{"formula": "AlGa₂P₃", "sg": "R3, #146", "xc": "GGA-PBE", "calculated bandgap energy [eV]": 1.47}
{"formula": "Cu₃Sn", "sg": "Pmmn, #59", "xc": "rSCAN", "volume [Å³/atom]": 14.0, "experiment": "volume 14.05 Å³/atom (diffraction)"}
{"formula": "ClLi", "sg": "Pm3̄m, #221", "xc": "r²SCAN+D3(BJ)", "volume [Å³/atom]": 16.8, "experiment": "ClLi (Fm-3m): volume 17.00 Å³/atom (diffraction)"}
{"formula": "Pb₄S₄SeZn", "sg": "Cm, #8", "xc": "PET-OMat-S (machine-learned potential)", "volume [Å³/atom]": 27.8}
{"formula": "ordered Sc₀.₈In₀.₂N", "sg": "Immm, #71", "case": "(010) in-plane biaxial strain of +1.6%", "xc": "GGA-PBE", "cell parameter a [angstrom]": 3.274, "b-axis length [angstrom]": 4.499, "unit cell dimension c [angstrom]": 16.30, "crystal density [g cm⁻³]": 5.045, "mean NN distance [angstrom]": 2.246, "minimum first-shell distance around Sc [angstrom]": 2.240}
{"formula": "InAlPSb", "sg": "Pmm2", "case": "-2% uniaxial strain along [001]", "xc": "PET-OMAD-S+D3(BJ) (machine-learned potential)", "remark": "without LO-TO splitting", "highest Γ-point phonon frequency [cm-1]": 396}
{"formula": "Bi2VAsO8", "sg": "I-4", "case": "+1.6% biaxial strain in the (110) plane", "xc": "PET-OMat-S (machine-learned potential)", "energy relative to the unstrained structure [meV atom⁻¹]": 3.972, "mean biaxial stress (tension positive) [GPa]": 2.981}
{"formula": "ordered Nb₀.₅Ta₀.₅N", "sg": "P6̄m2, #187", "xc": "MACE-MPA-0 (machine-learned potential)", "arithmetic mean of the Voigt and Reuss shear moduli [GPa]": 177.1, "E_Hill [GPa]": 453.0, "elastic stiffness c11 [GPa]": 634.0, "elastic stiffness c12 [GPa]": 244.4, "elastic stiffness c13 [GPa]": 201.8, "elastic stiffness c33 [GPa]": 526.0}
{"formula": "TiRuO4", "sg": "P21/c", "xc": "GGA-PBE", "minimum first-shell distance around O [angstrom]": 1.986, "longest O bond length in the first coordination shell [angstrom]": 2.059}
{"formula": "Ni3SO6", "sg": "R3", "case": "+0.75% biaxial strain in the (0001) plane", "xc": "GGA-PBE", "remark": "not the ground state", "volume [Å³/atom]": 9.6}
{"formula": "ordered CdS₀.₇₅Te₀.₂₅", "sg": "P3m1, #156", "case": "(0001) in-plane biaxial strain of -3.6%", "xc": "r²SCAN", "softest optical mode frequency at q = 0 (negative if unstable) [cm-1]": 21.33}
{"formula": "InGa3N4", "sg": "Cm", "case": "+0.5% biaxial strain in the (100) plane", "xc": "GGA-PBE", "cell parameter a [angstrom]": 12.19, "b-axis length [angstrom]": 3.320, "unit cell dimension c [angstrom]": 5.773, "crystal density [g cm⁻³]": 6.117, "mean NN distance [angstrom]": 1.994, "minimum first-shell distance around Ga [angstrom]": 1.944}
{"formula": "Si₂SrTi", "sg": "Pmc2₁, #26", "xc": "PET-OMAD-S (machine-learned potential)", "remark": "without LO-TO splitting", "highest Γ-point phonon frequency [cm-1]": 416}
{"formula": "PbSnSeTe", "sg": "P4/mmm", "case": "+3.6% biaxial strain in the (001) plane, other dimensions held", "xc": "PET-OMat-S (machine-learned potential)", "energy relative to the unstrained structure [meV atom⁻¹]": 25.89, "mean biaxial stress (tension positive) [GPa]": 3.259}
{"formula": "Hg₃SeTe₅Zn₃", "sg": "P3m1, #156", "case": "(0001) in-plane biaxial strain of +1.5%", "xc": "PET-OMAD-S (machine-learned potential)", "volume [Å³/atom]": 30.9}
{"formula": "HfN₄Sc₃", "sg": "Pm3̄m, #221", "xc": "WC", "near-Fermi-level density of states (DOS, window half-width ≈ 0.2 eV) [states/eV per atom]": 0.149}